DFT results

rSCAN gives diplatinum silicide (Pt$_2$Si) (space group P6$_3$/mmc) an electronic density of states near the Fermi level (within about 0.2 eV) of 0.366 states/eV per atom.
r²SCAN predicts that Mg4PtPdGe2 (space group P-6m2) has a cell length a of 4.379 Å, a unit-cell parameter c of 8.499 Å, a density ρ of 6.399 g/cm3 and an average nearest-neighbor distance of 2.679 Å.
vdW-DF2 gives Cr3MnSe8 (space group R-3m) an electronic density of states near the Fermi level (within about 0.4 eV) of 0.515 states/eV per atom, a spin polarization near E$_F$ of 63.64 % and a max. atomic spin moment m$_s$ of 2.961 μ_B.
r²SCAN predicts that Al2 Cu1 Pt3 (space group P3m1) has a density ρ of 13.43 g/cm3, an average nearest-neighbor distance of 2.535 Å, a cell length a of 2.857 Å, a unit-cell parameter c of 12.30 Å and an average Pt-site bond length (12 nearest neighbors) of 2.779 Å.
PET-OMat-S (machine-learned potential) predicts that Hf1 Pt4 Sb4 Ti2 (space group Ama2) has a Hill shear modulus of 48.44 GPa, a Hill Young's modulus E$_H$ of 127.2 GPa, a highest Γ-point phonon frequency of the simulation cell of 254.0 1/cm, an energy relative to the I$\bar{4}$2m ordering of -2.726 meV per atom, a ν$_{VRH}$ of 0.314 and a speed of sound (longitudinal, polycrystalline) of 4.130 km s⁻¹.
HSEsol+SOC predicts that calcium iodide (CaI$_2$) (space group Pnma) has a Hill shear modulus of 6.28 GPa, a Hill Young's modulus E$_H$ of 16.09 GPa, a ν$_{VRH}$ of 0.280, a speed of sound (longitudinal, polycrystalline) of 2.271 km s⁻¹, a transverse elastic wave velocity in the polycrystal of 1.255 km s⁻¹ and a θ$_D$^el of 120.9 K.
r2SCAN+D3(BJ) gives F3 P1 S1 (space group Pnma) a V/N of 18 Å³/atom.
r²SCAN predicts that Al2 Lu3 N1 Y3 (space group Fmm2) has a V/N of 23 Å³/atom.
PET-OMAD-S (machine-learned potential) gives Al2 B4 P1 Sb5 (space group P3m1) an elastic stiffness constant C$_{44}$ of 41.61 GPa, a ν$_{VRH}$ of 0.254, an estimated Vickers hardness (empirical correlation) of 7.288 GPa, a speed of sound (longitudinal, polycrystalline) of 5.338 km s⁻¹, a transverse elastic wave velocity in the polycrystal of 3.064 km s⁻¹ and a θ$_D$^el of 374.3 K.
HISS+SOC predicts that Mg2 Pb3 S5 (space group I4/mmm) has a theoretical band gap E$_g$ of 0.7 eV.
r²SCAN gives Al1 Mg1 (space group C2/m) an average Al-site bond length (11 nearest neighbors) of 2.965 Å.
WC gives Pt2 Se5 Te1 V1 (space group Cm) a theoretical band gap E$_g$ of 0.0 eV.
HSE predicts that Ag1 Ir1 (space group Pm$\bar{3}$m) (remark: doubtful: the cell is unstable against strain in DFT) has an elastic stiffness constant C$_{11}$ of 148.6 GPa, an elastic stiffness constant C$_{12}$ of 230.3 GPa and an elastic stiffness constant C$_{44}$ of 81.28 GPa.
MACE-MPA-0 (machine-learned potential) predicts that V3WSi2C6 (space group P3m1) (P3m1 order with 33% unlike pairs) has a relative energy vs. the P3m1 ordering with 0% heteroatomic pairs of -21.79 meV per atom.
LAK gives ordered Mg$_{0.5}$Zn$_{0.5}$O (space group I$\bar{4}$2d) a CBM effective mass of 0.31 mₑ.
PET-OMAD-S (machine-learned potential) gives InGaAl4Sb4P2 (space group Cm) a lowest zone-center optical phonon frequency (negative if imaginary) of 38.41 1/cm.
MACE-MPA-0 (machine-learned potential) gives Hf1 In1 Pt1 (space group P$\bar{6}$2m) a V/N of 19 Å³/atom.
r2SCAN+rVV10 predicts that Li1 Rh1 Sb1 Yb1 (space group F$\bar{4}$3m) (remark: 4f moments left out) has an electronic density of states near the Fermi level (within about 0.2 eV) of 0.573 states/eV per atom, a mean magnitude of the group velocity on the Fermi surface of 4.452 10⁵ m/s and a max. atomic spin moment m$_s$ of 0.000 μ_B.
HSE gives B3 Cr5 (space group I4/mcm) a theoretical band gap E$_g$ of 0.0 eV. In experiments on it, the band gap is 0 eV (metallic, no gap).
PET-OMAD-S (machine-learned potential) gives Pd1 Ru6 (space group R$\bar{3}$m) a lowest zone-center optical phonon frequency (negative if imaginary) of 64.65 1/cm.
WC gives Ba1 Cr1 S2 (space group P4/nmm) (under biaxial strain of +3% in the (001) plane) an electronic density of states near the Fermi level (within about 0.2 eV) of 0.166 states/eV per atom, a spin polarization near E$_F$ of 82.58 % and a max. atomic spin moment m$_s$ of 3.695 μ_B.
GGA-PBEsol gives Mg4TiSnO8 (space group P-1) (-0.5% biaxial strain in the (001) plane) a V/N of 12 Å³/atom.
PET-OMat-S (machine-learned potential) gives V6Ga2C (space group P4/mmm) an elastic stiffness constant C$_{44}$ of 93.28 GPa, a ν$_{VRH}$ of 0.336, a speed of sound (longitudinal, polycrystalline) of 6.335 km s⁻¹, a transverse elastic wave velocity in the polycrystal of 3.148 km s⁻¹ and a θ$_D$^el of 448.1 K.
DFT-LDA predicts that I2 O1 Te1 (space group Pmmn) has a CBM effective mass of 0.35 mₑ.
r2SCAN0 predicts that Na4 O5 U1 (space group I4/m) (uniaxial strain ∥ [001]: +0.75%) has a theoretical band gap E$_g$ of 5.1 eV.
GFN1-xTB (tight binding) predicts that ordered Sn$_{0.5}$Si$_{0.125}$Ge$_{0.375}$ (space group R3m) (uniaxial strain ∥ [0001]: +0.75%) has a V/N of 28 Å³/atom.
rev-vdW-DF2 predicts that S1 Se1 Sn1 (space group C2/m) has a V/N of 25 Å³/atom.
HSE12s gives Cd6 O8 Si1 (space group Fm$\bar{3}$m) (at 2 GPa) a theoretical lowest direct bandgap of 1.709 eV.
HSE gives Ag1 Cu2 I4 (space group P$\bar{4}$2m) (under biaxial strain of +1% in the (110) plane) an electronic density of states near the Fermi level (within about 0.2 eV) of 0.590 states/eV per atom.
optB86b-vdW predicts that Se6 Sn1 Ta1 Zr1 (space group Cm) (remark: doubtful: it includes the strain energy of another functional's geometry) has a formation enthalpy of -0.8 eV per atom.
r²SCAN predicts that Al1 Ga1 In2 N4 (space group P4/mmm) (lattice fixed to that of ScIn$_2$AlN$_4$) has an electronic density of states near the Fermi level (within about 0.2 eV) of 0.102 states/eV per atom.
HSE predicts that germanium diselenide (GeSe$_2$) (space group I$\bar{4}$2d) has a cell length a of 6.010 Å, a unit-cell parameter c of 9.523 Å, a density ρ of 4.452 g/cm3, an average nearest-neighbor distance of 2.369 Å, a shortest Se–neighbor distance in the first coordination shell of 2.369 Å and a d$_{max}$ from Se to its first coordination shell of 2.369 Å. In experiments on it, a = 5.731, c = 9.691 Å (powder X-ray diffraction). In experiments on GeSe2 (orthorhombic), the density is 4.345 g/cm³.